DFT results

MS2 run on Hf3P4 (I-43d) finished: density of states within about 0.4 eV of the Fermi energy = 0.140 states/eV per atom
DFT-PBE run on YMg2 (P6_3/mmc) finished: density of states within about 0.4 eV of the Fermi energy = 1.109 states/eV per atom
BLYP run on Ta7WCN5 (Amm2) finished: density of states within about 0.4 eV of the Fermi energy = 0.372 states/eV per atom
SCAN run on TaNb2CN2 (C2/m), pressure: 8 GPa finished: density of states within about 0.4 eV of the Fermi energy = 0.398 states/eV per atom
MS2 run on Ta3Si3C5 (Cm), ε_biax = +3% in the (001) plane finished: density of states within about 0.4 eV of the Fermi energy = 0.216 states/eV per atom
DFT-PBEsol run on Co3PtSi8 (C2/m) finished: density of states within about 0.4 eV of the Fermi energy = 0.284 states/eV per atom
LAK run on NbTiO4 (Pmn2_1) (remark: doubtful) finished: density of states within about 0.4 eV of the Fermi energy = 0.401 states/eV per atom
DFT-PBEsol run on HfZr5N6 (C2/m), ε_biax = -1% in the (100) plane finished: density of states within about 0.4 eV of the Fermi energy = 0.300 states/eV per atom, energy relative to the unstrained structure = 4.235 meV per atom, direction-averaged in-plane stress σip (positive for tension) = -5.882 GPa
DFT-PBE run on Fe2GeSi (P-6m2) finished: density of states within about 0.4 eV of the Fermi energy = 0.779 states/eV per atom, DOS spin polarization near EF = -59.07 %, maximum spin magnetic moment on a single atom = 1.217 Bohr magnetons
PW91 run on Nb8Al2C3N3 (P-3m1), ε_[0001] = +2.25%, uniaxial finished: density of states within about 0.4 eV of the Fermi energy = 0.412 states/eV per atom
DFT-PBE run on In8N5Sb3 (Pm) finished: density of states within about 0.4 eV of the Fermi energy = 0.216 states/eV per atom
PW91 run on TiTaSi (Pnma) finished: density of states within about 0.4 eV of the Fermi energy = 0.583 states/eV per atom
DFT-PBEsol run on MnB2 (P6/mmm), -1.6% biaxial strain in the (0001) plane finished: density of states within about 0.4 eV of the Fermi energy = 0.270 states/eV per atom, maximum spin magnetic moment on a single atom = 2.070 Bohr magnetons, energy relative to the unstrained structure = 7.540 meV per atom, direction-averaged in-plane stress σip (positive for tension) = -9.842 GPa [observed: unstrained MnB2 (P6/mmm): ordered moment 2.6 μB (for Mn, by neutron diffraction)]
optB86b-vdW run on HfZrNbN3 (P-3m1), P-3m1 order with 33% unlike pairs finished: density of states within about 0.4 eV of the Fermi energy = 0.356 states/eV per atom
DFT-PBE run on TaNbCN (P-6), ε_[0001] = -2%, uniaxial finished: density of states within about 0.4 eV of the Fermi energy = 0.388 states/eV per atom, energy relative to the unstrained structure = 8.136 meV per atom, uniaxial tensile stress (negative in compression) = -10.86 GPa
vdW-DF-cx run on HfCu3 (P6_3/mmc) finished: density of states within about 0.4 eV of the Fermi energy = 0.800 states/eV per atom
DFT-PBEsol run on TiV3O8 (P2/m), ε_biax = -0.5% in the (001) plane finished: density of states within about 0.4 eV of the Fermi energy = 0.471 states/eV per atom, DOS spin polarization near EF = 73.36 %, maximum spin magnetic moment on a single atom = 1.128 Bohr magnetons, energy relative to the unstrained structure = 0.530 meV per atom, direction-averaged in-plane stress σip (positive for tension) = -1.538 GPa
rev-vdW-DF2 run on Sn6S (P-31c), ε_biax = -0.5% in the (0001) plane finished: density of states within about 0.4 eV of the Fermi energy = 0.515 states/eV per atom, direction-averaged in-plane stress σip (positive for tension) = -0.442 GPa
DFT-PBEsol run on RuTa2NbO8 (Cmmm) finished: density of states within about 0.4 eV of the Fermi energy = 0.230 states/eV per atom
optB86b-vdW run on TiMo4Cr3N8 (P3m1), pressure: 2 GPa finished: density of states within about 0.4 eV of the Fermi energy = 0.565 states/eV per atom
GFN1-xTB (tight binding) run on Sn2Si6C5Ge3 (P3m1), applied [1-100]–[0001] shear of +4.5% finished: density of states within about 0.4 eV of the Fermi energy = 0.134 states/eV per atom, energy relative to the unstrained structure = 0.038 meV per atom, τ_shear = 0.222 GPa
DFT-PBEsol run on Hf2RuNi (Immm) finished: density of states within about 0.4 eV of the Fermi energy = 0.772 states/eV per atom
vdW-DF run on BaMg14Ga (Amm2), ε_biax = -1% in the (010) plane finished: density of states within about 0.4 eV of the Fermi energy = 0.455 states/eV per atom
DFT-PBE run on Ru4GeSn (P-6) finished: density of states within about 0.4 eV of the Fermi energy = 1.300 states/eV per atom
LAK run on WTeSO9 (P3m1) (remark: doubtful) finished: density of states within about 0.4 eV of the Fermi energy = 0.049 states/eV per atom
DFT-PBE run on Hf3Al3C5 (P6_3/mmc), ε_biax = +1% in the (0001) plane, all other strains zero finished: density of states within about 0.4 eV of the Fermi energy = 0.085 states/eV per atom, direction-averaged in-plane stress σip (positive for tension) = 5.241 GPa
DFT-PBE run on CrTaNbC3 (Amm2), ferromagnetic (remark: doubtful) finished: density of states within about 0.4 eV of the Fermi energy = 0.373 states/eV per atom, DOS spin polarization near EF = 18.63 %
PBEsol+D3(BJ) run on AlP5N6 (P-6m2) finished: density of states within about 0.4 eV of the Fermi energy = 0.285 states/eV per atom
r2SCAN+rVV10 run on HfMoCo2Si2 (Pmn2_1) finished: density of states within about 0.4 eV of the Fermi energy = 0.518 states/eV per atom
vdW-DF-cx run on spinel FeCr2S4 (Fd-3m), at 4 GPa finished: density of states within about 0.4 eV of the Fermi energy = 0.501 states/eV per atom, DOS spin polarization near EF = 81.14 %, maximum spin magnetic moment on a single atom = 2.908 Bohr magnetons [observed: FeCr2S4 (Fd-3m): ordered moment 3.69 μB (for Fe, at 4 K, by neutron diffraction, on a powder)]
DFT-PBE run on WSe3 (tungsten triselenide) (C2/m) finished: density of states within about 0.4 eV of the Fermi energy = 0.554 states/eV per atom
revTPSS run on CoNi3Si8 (P4/mmm) finished: density of states within about 0.4 eV of the Fermi energy = 0.208 states/eV per atom